Simulation summary

formula & symmetry & case & functional & remark & result & experimental value \\
\hline
CoMn$_2$O$_6$V & R3, rhombohedral & - & r2SCAN & - & magnetic moment 0.20 μB per atom & - \\
WC-type vanadium(IV) carbide & - & - & PBEsol & - & magnetic moment 0.28 μB per atom & - \\
C$_4$H$_{10}$F$_4$GeS$_2$ & P2$_1$/c, monoclinic & at p = 3 GPa & HSE06+D3(BJ) & without LO-TO splitting & ω$_{max}$(Γ) 3242 cm^-1 & - \\
Ga4AlAs5 & I-4 & - & SCAN & - & effective mass of electrons 0.06 m_0 & - \\
C$_2$Si$_3$Sn & P3m1, trigonal & at p = 8 GPa & optB88-vdW & - & mean density of states in a window of roughly ±0.4 eV centred on E$_F$ 0.117 states/eV per atom & - \\
Cd$_2$MgS$_6$Zn$_3$ & P3m1, trigonal & P3m1 chemical order, 29% hetero-pairs & HSE06 & - & calculated VBM–CBM gap 2.53 eV & - \\
C4H12Br4FeAs & F-43m & +3% shear strain between [001] and [110] & HSE06+D3 & - & maximum local spin moment 3.949 μB; elastic strain energy 0.171 meV per atom; stress in shear 0.111 GPa & - \\
Cu$_3$NbSe$_4$ (copper niobium selenide) & I-42m, tetragonal & - & r2SCAN & - & elastic stiffness c33 89.06 GPa; elastic stiffness c44 17.91 GPa; polycrystalline Poisson's ratio ν (Hill average) 0.396; isotropic aggregate V$_P$ 4.016 km s⁻¹; shear sound speed (polycrystalline) 1.667 km s⁻¹; Debye temperature from elastic wave velocities 201.0 K & - \\
GeO$_5$Sc$_2$ & C2/c, monoclinic & +1% uniaxial deformation along [010] & r2SCAN+rVV10 & - & effective mass of electrons 0.78 m_0 & - \\
CoFe$_3$Mn & I4mm, tetragonal & - & r2SCAN & doubtful: the run may have ended in a false, metastable or unconverged electronic or spin state & mean density of states in a window of roughly ±0.2 eV centred on E$_F$ 0.431 states/eV per atom; spin polarisation of the electronic states near the Fermi level 35.28 %; maximum local spin moment 2.967 μB & - \\
AlBiO$_3$ & R-3c, rhombohedral & - & MACE-MPA-0+D3(BJ) (machine-learned potential) & - & average volume per atom 10.9 Å³/atom & - \\
Co$_{21}$NiPt$_2$ & Immm, orthorhombic & at p = 1.5 GPa & PBEsol & - & mean density of states in a window of roughly ±0.4 eV centred on E$_F$ 1.136 states/eV per atom; spin polarisation of the electronic states near the Fermi level -60.15 %; maximum local spin moment 1.741 μB & - \\
Ga2AlB2Sb5 & R3m & - & MGGAC & doubtful: so small a gap may close between the k-points & calculated VBM–CBM gap 0.04 eV & - \\
Sc5PAs4 & Immm & - & PET-MAD-S 1.6 (machine-learned potential) & - & shear modulus (VRH average) 61.68 GPa; E$_{VRH}$ 151.2 GPa; polycrystalline Poisson's ratio ν (Hill average) 0.226; isotropic aggregate V$_P$ 6.184 km s⁻¹; shear sound speed (polycrystalline) 3.681 km s⁻¹; Debye temperature from elastic wave velocities 445.1 K & - \\
Ag$_2$MnSn & Fm-3m, cubic & at the lattice parameters of MnPd$_2$Sn & PBEsol & - & calculated VBM–CBM gap 0.00 eV & - \\
PtTa & Pm-3m, cubic & - & GAM & without LO-TO splitting & ω$_{max}$(Γ) 103 cm^-1 & - \\
Mo$_2$S$_3$Ta$_2$Te$_5$ & P3m1, trigonal & - & vdW-DF2 & - & magnetic moment 0.08 μB per atom & - \\
CoHfMnRh & F-43m, cubic & - & revTPSS & - & magnetic moment 1.25 μB per atom & - \\
Sr3Fe3Si2NbO14 & P321 & spins 120° order & PBEsol & - & avg. NN distance r$_{NN}$ 1.847 angstrom & - \\
Hf$_6$NO & P-3, trigonal & -1% biaxial strain parallel to (0001) & HSE06 & - & calculated VBM–CBM gap 0.00 eV & - \\
C$_{16}$H$_{10}$ZnN$_4$S$_4$ & C2, monoclinic & - & HSE06+D3(BJ) & - & effective mass of electrons 2.83 m_0 & - \\
Hf$_2$NbS$_{10}$Zr$_2$ & P3m1, trigonal & - & LDA & - & mean density of states in a window of roughly ±0.4 eV centred on E$_F$ 0.213 states/eV per atom & - \\
C$_{22}$H$_{12}$S$_4$ & P-1, triclinic & - & r2SCAN+rVV10+SOC & doubtful: the cell isn't fully relaxed & average volume per atom 10.7 Å³/atom & volume = 10.92 Å³/atom (93 K, diffraction) \\
Ag$_2$CaS$_4$Si & Pmn2$_1$, orthorhombic & +1.5% biaxial strain parallel to (001) & HSE06 & - & calculated minimum direct band gap 3.259 eV; 50th-percentile optical transition energy 7.121 eV & - \\